In the lab, Co2NbGa (Fm-3m) shows a saturation moment per atom of 0.3475 μB. When Heusler Co₂NbGa is calculated with DFT-r2SCAN, the largest atomic moment is 1.18 μB, the magnetisation is 0.45 T, the size of the spin polarisation at Fermi level is 100 % and the lead of parallel spins over the best other order is 122 meV per magnetic atom. When K6Li4Ba5Mg5H30 (space group I-4) is calculated with DFT-r2SCAN, the volume is 14 Å³ per atom. When Mg2C3 (space group Pnnm) is calculated with r2SCAN, averaged at 300 K, over all directions, the mean hole mass is 1.24 mₑ. When half-Heusler ZrPdSn is calculated with DFT-HSE06, the calculated band gap is 0.7 eV.